Simulation summary

## Ge4 Pd1 V7 (space group P-3m1, No. 164)
HISS results
average DOS within approximately ±0.4 eV of the Fermi level: 0.677 states/eV per atom

## Fe6 Ga1 Mg1 (space group P4/mmm, No. 123)
SevenNet-0 (machine-learned potential) results
bulk modulus K: 134 GPa

## B2 Ga2 P3 Sb1 (space group R3m, No. 160), +4.5% biaxial strain in the (0001) plane, other dimensions held
LAK results
directionally averaged hole effective mass (harmonic mean): 0.224 m0

## Bi2 Fe1 (space group I4/mcm, No. 140), spins 90° spiral
DFT (PBEsol) results
remark: doubtful
energy difference E − E(ferromagnetic start): 120.8 meV per Fe atom

## post-perovskite MgGeO3 (space group Cmcm), +2% biaxial strain in the (100) plane
DFT (PBEsol) results
median optical transition energy E<sub>med</sub>: 9.782 eV
energy relative to the unstrained structure: 9.435 meV atom⁻¹
mean in-plane normal stress in the tension-positive convention: 8.183 GPa

## Mo1 Ni1 (space group Pm-3m, No. 221)
mBEEF results
average DOS within approximately ±0.2 eV of the Fermi level: 1.352 states/eV per atom
⟨v<sub>F</sub>⟩: 3.501 10⁵ m/s

## Ir5Pd (space group P4/mmm), on the lattice of Pt5Pd
DFT (PBEsol) results
bulk modulus K: 253 GPa

## Al3 Ga1 N2 P2 (space group P3m1, No. 156)
MACE-MPA-0 (machine-learned potential) results
mean atomic volume: 16 Å³/atom

## Ag1 In1 O8 S2 (space group C2/m, No. 12)
r2SCAN meta-GGA results
ΔH<sub>f</sub>: -1.5 eV per atom

## Cd1 Hg2 Te4 Zn1 (space group R3m, No. 160)
vdW-DF2 results
ΔH<sub>f</sub>: -0.2 eV per atom

## C2 Cr2 N3 Ti3 (space group I4mm, No. 107), at 4 GPa
DFT (PBEsol) results
mean atomic volume: 9 Å³/atom

## TiCu2Zn (space group P4/mmm)
HSE06 hybrid DFT results
lowest zone-center optical phonon frequency (negative if imaginary): 134.9 cm-1

## Al4 Co5 (space group I4/mmm, No. 139), -3% biaxial strain in the (001) plane
DFT-LDA results
average DOS within approximately ±0.2 eV of the Fermi level: 1.189 states/eV per atom
spin polarization near E<sub>F</sub>: -38.08 %
maximum local spin moment: 0.517 Bohr magnetons

## marcasite iron disulfide (space group Pnnm, No. 58)
r2SCAN meta-GGA results
mean atomic volume: 13 Å³/atom
experimental value: volume 13.61 Å³/atom (diffraction)

## KBiSTe (space group Cm)
PET-OMAD-S+D3(BJ) (machine-learned potential) results
v<sub>t</sub> (polycrystal): 1.564 km/s
elastic Debye temperature θ<sub>D</sub>: 167.5 K

## Sc3Ag3Te2Se4 (space group C2/m)
HSE06 hybrid DFT results
shortest center-to-vertex distance in the Se coordination polyhedron: 2.677 Å
longest Se–X distance (X = first-shell neighbor): 2.989 Å

## Gd1 Ge2 Ru1 (space group P2<sub>1</sub>/m, No. 11)
DFT (PBEsol) results
ΔH<sub>f</sub>: -0.7 eV per atom

## Ca1 La2 O6 Sn1 (space group R-3, No. 148)
WC results
mean atomic volume: 15 Å³/atom

## Ga1 Ni1 Se2 (space group P-4m2, No. 115)
PET-OMat-S (machine-learned potential) results
ΔH<sub>f</sub>: -0.4 eV per atom

## Ir1 Sb1 Te1 (space group P2<sub>1</sub>3, No. 198), +2% biaxial strain in the (111) plane, other dimensions held
r2SCAN meta-GGA results
directionally averaged hole effective mass (harmonic mean): 0.291 m0
energy relative to the unstrained structure: 16.64 meV atom⁻¹
mean in-plane normal stress in the tension-positive convention: 5.695 GPa

## Ba4 Ge3 O12 Sn1 (space group P1, No. 1), +2% biaxial strain in the (001) plane, other dimensions held
r2SCAN0 results
theoretical bandgap: 5.7 eV

## Mg3Zn3S4Se2 (space group P3m1)
PET-OMAD-S (machine-learned potential) results
mean atomic volume: 22 Å³/atom

## Al7 As2 Sb5 (space group R3m, No. 160), +2% biaxial strain in the (0001) plane
HSE06 hybrid DFT results
theoretical bandgap: 1.0 eV

## Cu1 Fe2 Nb3 (space group P4/mmm, No. 123)
rSCAN results
average DOS within approximately ±0.2 eV of the Fermi level: 0.832 states/eV per atom
spin polarization near E<sub>F</sub>: 34.65 %
maximum local spin moment: 1.938 Bohr magnetons

## Cs2Rb2HgSb2 (space group R-3m), -2% biaxial strain in the (0001) plane
HSE06 hybrid DFT results
conduction-band effective mass: 0.28 m0

## H6 Li1 Na2 Ni1 (space group Fm-3m, No. 225), at 9 GPa
r2SCAN meta-GGA results
average DOS within approximately ±0.2 eV of the Fermi level: 0.257 states/eV per atom

## I4 Li2 Mg1 (space group P2/m, No. 10)
HSE12 results
theoretical bandgap: 3.7 eV

## As5 B6 Sb1 (space group Cm, No. 8), -1% biaxial strain in the (001) plane
r2SCAN meta-GGA results
theoretical bandgap: 0.9 eV

## Ag1 Al1 Ba2 O4 (space group P4/mmm, No. 123)
SevenNet-0 (machine-learned potential) results
mean atomic volume: 16 Å³/atom

## Ag4 Cu10 Ni1 Pt1 (space group Pm, No. 6)
HSE06 hybrid DFT results
average DOS within approximately ±0.4 eV of the Fermi level: 0.264 states/eV per atom

## Na3 Zn1 (space group Fm-3m, No. 225)
PET-OMAD-S (machine-learned potential) results
arithmetic mean of the Voigt and Reuss shear moduli: 3.22 GPa
E<sub>Hill</sub>: 8.90 GPa
C<sub>11</sub>: 13.07 GPa
C<sub>12</sub>: 12.56 GPa
C<sub>44</sub>: 9.53 GPa
Poisson's ratio from the Hill-averaged bulk and shear moduli: 0.384

## rhombohedral lanthanum aluminate (space group R-3c, No. 167), +1.5% shear strain between [0001] and [11-20]
r2SCAN meta-GGA results
average nearest-neighbor distance: 2.019 Å
shortest center-to-vertex distance in the La coordination polyhedron: 2.504 Å